Computed values

hexagonal MoSeTe [P6$_{3}$mc] by PBEsol0 -> computed bandgap 1.7 eV
TaNbO4 [Cmmm] by PET-OMat-S (machine-learned potential) -> incompressibility 232 GPa
calomel (mercurous chloride), +1% biaxial strain parallel to (100) by HSE06@PBE -> computed bandgap 3.2 eV [measured: unstrained HgCl (I4/mmm): band gap 3.5 eV]
trigonal SnSSe [P$\bar{3}$m1], +1.5% biaxial strain parallel to (0001) by r²SCAN+rVV10 (remark: doubtful) -> orientationally averaged effective hole mass (harmonic average) 0.537 m₀
monoclinic MnMoS$_{3}$ [P2$_{1}$/m] by LDA (remark: not the ground state) -> net magnetization 0.3 μB/atom
trigonal In$_{2}$NP [P3m1] by PBEsol -> density 5.687 g/cm³, mean NN distance 2.262 Å, lattice parameter along the a axis 3.812 Å, lattice constant c 6.372 Å, average distance from the P site to its 4 nearest neighbors 2.479 Å
cubic NiInSn [F$\bar{4}$3m] by PBEsol -> N(E) within ~0.2 eV of E$_{F}$ 0.371 states/eV per atom, Fermi-surface average of v$_{F}$ 9.303 10⁵ m/s, G$_{H}$ 43.37 GPa, isotropic Young's modulus in the Voigt–Reuss–Hill (VRH) scheme 112.7 GPa, elastic tensor component C$_{11}$ 158.6 GPa, elastic tensor component C$_{12}$ 61.19 GPa
monoclinic Ge$_{3}$Si$_{3}$N$_{8}$ [Cc], -1.5% biaxial strain parallel to (100) by PBEsol -> maximum distance from N to its first-shell neighbors 1.849 Å, out-of-plane strain ε$_{⊥}$ for the (100) orientation 1.018 %
tetragonal HfO$_{2}$ (hafnium oxide) [P4$_{2}$/nmc], +3% biaxial strain parallel to (001) by PBEsol (remark: without LO-TO splitting) -> maximum zone-center phonon frequency (no LO-TO splitting) 645 cm^-1 [measured: unstrained HfO2 (P21/c): highest zone-centre phonon 773 cm⁻¹ (Raman scattering)]
sudovikovite (platinum diselenide) by LDA -> N(E) within ~0.2 eV of E$_{F}$ 0.258 states/eV per atom
Ta2Mo3CN4 [P3m1], on the lattice of Ta2V3CN4 by PBE -> N(E) within ~0.2 eV of E$_{F}$ 0.382 states/eV per atom
trigonal W$_{2}$Sn$_{2}$S$_{3}$Se$_{5}$ [P3m1] by PBE+D3(BJ) -> cell volume per atom 21 Å^3/atom
cubic strontium hafnate [Pm$\bar{3}$m] by PET-MAD-S 1.6+D3(BJ) (machine-learned potential) -> incompressibility 170 GPa
AgI [Fm-3m] by GFN1-xTB (tight binding) -> electron band mass 0.32 m₀ [measured: AgI (phase not stated): electron mass 0.53 m_e (weighted average over directions)]
monoclinic Co$_{3}$Pd [C2/m], +0.75% biaxial strain parallel to (001) by PBEsol -> N(E) within ~0.2 eV of E$_{F}$ 1.008 states/eV per atom, degree of spin polarisation around E$_{F}$ -72.10 %, max. atomic spin moment m$_{s}$ 1.739 μB
moissanite-6H (silicon carbide) by PBE -> computed bandgap 2.3 eV [measured: band gap 3.03 eV (6H, 300 K)]
orthorhombic W$_{4}$Ag$_{3}$ [Fmm2], uniaxial [001] strain of -4.5% by EAM (force field) -> strain energy E$_{s}$ 26.75 meV/atom, axial stress under uniaxial loading (tensile positive) -11.27 GPa
rhombohedral Nb$_{3}$N$_{2}$ [R$\bar{3}$m] by SevenNet-l3i5 (machine-learned potential) -> G$_{H}$ 66.55 GPa, isotropic Young's modulus in the Voigt–Reuss–Hill (VRH) scheme 179.2 GPa, elastic tensor component C$_{11}$ 281.0 GPa, elastic tensor component C$_{12}$ 117.0 GPa, elastic tensor component C$_{13}$ 167.0 GPa, elastic tensor component C$_{33}$ 294.0 GPa
hexagonal MoReSe$_{4}$ [P$\bar{6}$m2] by LDA (remark: doubtful) -> cell volume per atom 19 Å^3/atom
trigonal In$_{2}$Ga$_{2}$SSe$_{3}$ [P3m1] by PBE+D3(BJ) -> cell volume per atom 26 Å^3/atom
trigonal MnNbP$_{2}$ [P$\bar{3}$m1] by PET-OMat-S (machine-learned potential) -> lowest zone-center optical phonon frequency (negative if imaginary) 188.2 cm^-1
B20 manganese monosilicide, -1.6% biaxial strain parallel to (001) by PBEsol -> cell volume per atom 11 Å^3/atom [measured: unstrained MnSi (P213): volume 11.84 Å³/atom (diffraction)]
Cu2NF [P-4m2], at 5 GPa by r²SCAN+rVV10 -> N(E) within ~0.2 eV of E$_{F}$ 0.301 states/eV per atom, Fermi-surface average of v$_{F}$ 3.710 10⁵ m/s
orthorhombic Li$_{2}$MnSnO$_{4}$ [Imma] by r2SCAN -> net magnetization 0.0 μB/atom
Co3PtGeSi3 [R3] by r2SCAN (remark: doubtful: it includes the strain energy of another functional's geometry) -> E$_{f}$ -0.3 eV per atom
trigonal Sn$_{2}$S$_{3}$Se [P3m1] by PBE+D3(BJ) -> lowest zone-center optical phonon frequency (negative if imaginary) 29.14 cm^-1
2H-CuInO2 [P63/mmc] by LDA -> G$_{H}$ 38.67 GPa, isotropic Young's modulus in the Voigt–Reuss–Hill (VRH) scheme 106.7 GPa, elastic tensor component C$_{11}$ 191.3 GPa, elastic tensor component C$_{12}$ 84.86 GPa, elastic tensor component C$_{13}$ 121.9 GPa
black zinc diphosphide by r2SCAN -> lattice parameter along the a axis 8.798 Å, unit-cell edge length b 7.259 Å, lattice constant c 7.530 Å, density 3.601 g/cm³, mean NN distance 2.238 Å, ∠(a, c) of the conventional cell 102.4 deg [measured: a = 8.863, b = 7.288, c = 7.56 Å (on the paper's own axes), density 3.55 g/cm³ (β, monoclinic)]
NbO2 [I41/a] by PBEsol -> lattice parameter along the a axis 9.600 Å, lattice constant c 5.990 Å, density 6.012 g/cm³, mean NN distance 1.949 Å, shortest Nb–X distance (X in the first shell) 1.927 Å, maximum distance from Nb to its first-shell neighbors 2.162 Å [measured: NbO2 (tetragonal, I41/a): density 5.9 g/cm³ (theoretical density)]
hexagonal CeAuSn [P6$_{3}$mc], uniaxial [0001] strain of +1% by PET-OMat-S (machine-learned potential) -> cell volume per atom 26 Å^3/atom [measured: unstrained CeAuSn (P63mc): volume 24.89 Å³/atom (diffraction)]
rhombohedral Cu$_{3}$SbTe$_{4}$ [R3m], P = 1.5 GPa by PBE+D2 -> computed bandgap 0.0 eV
cubic YH$_{3}$ (yttrium trihydride) [Pm$\bar{3}$m] by PBE -> G$_{H}$ 14.67 GPa, isotropic Young's modulus in the Voigt–Reuss–Hill (VRH) scheme 38.70 GPa, elastic tensor component C$_{11}$ 99.15 GPa, elastic tensor component C$_{12}$ 3.90 GPa, elastic tensor component C$_{44}$ 4.76 GPa